Computed values

B5P3As2 (R3m), +3% biaxial strain in the (0001) plane, other dimensions held by GFN1-xTB (tight binding) => orientationally averaged effective hole mass (harmonic average) 0.235 m_e, strain energy Es 27.51 meV per atom, average of the two in-plane principal stresses (tension taken as positive) 10.99 GPa
tetragonal BaO₆SrTi₂ (P4/mmm), +2% biaxial strain in the (001) plane, other dimensions held by PET-OMat-S (machine-learned potential) => strain energy Es 11.64 meV per atom, average of the two in-plane principal stresses (tension taken as positive) 6.957 GPa
orthorhombic Eu₇Li₈Sn₁₀ (Cmmm) by PBE+U => magnetic moment per atom 2.0 μB per atom
orthorhombic GaMn₂Pt (Pmmm) by r2SCAN meta-GGA (remark: doubtful: it includes the strain energy of another functional's geometry) => E_f -0.4 eV/atom
orthorhombic BaCoF₄ (Cmc2₁) by PBE+U => lattice parameter a 4.197 Å, lattice constant b 14.87 Å, c lattice constant 5.982 Å; vs experiment: a = 4.21, b = 14.628, c = 5.852 Å (diffraction, on the paper's own axes)
tetragonal ordered Ge₀.₅Si₀.₅O₂ (I4̄), +2.25% biaxial strain in the (001) plane by r2SCAN meta-GGA => atomic volume 16 A^3/atom
Bi₃SbTe₆, 2D sheet by HSE06@PBE => VBM depth below vacuum 5.5 eV
Cd2ZnSe3 (P3m1) by DFT (PBEsol) => calculated energy gap 0.6 eV; vs experiment: Cd2ZnSe3 (alloy, P63mc): band gap 1.99 eV (295 K, photoluminescence)
m-O₂Zr, -1% biaxial strain in the (001) plane by DFT (PBEsol) => maximum distance from O to its first-shell neighbors 2.244 Å, lattice strain Δd/d0 of the (001) planes 1.008 %
orthorhombic AsClSi (Ima2) by r²SCAN+D3(BJ) => calculated energy gap 1.3 eV
rhombohedral ordered Mg₀.₂Zn₀.₈Te (R3m) by PBE+D3 => E_f -0.4 eV/atom
orthorhombic AuIrLi (Imma), -2.4% uniaxial strain along [100] by PET-OMat-S (machine-learned potential) => atomic volume 18 A^3/atom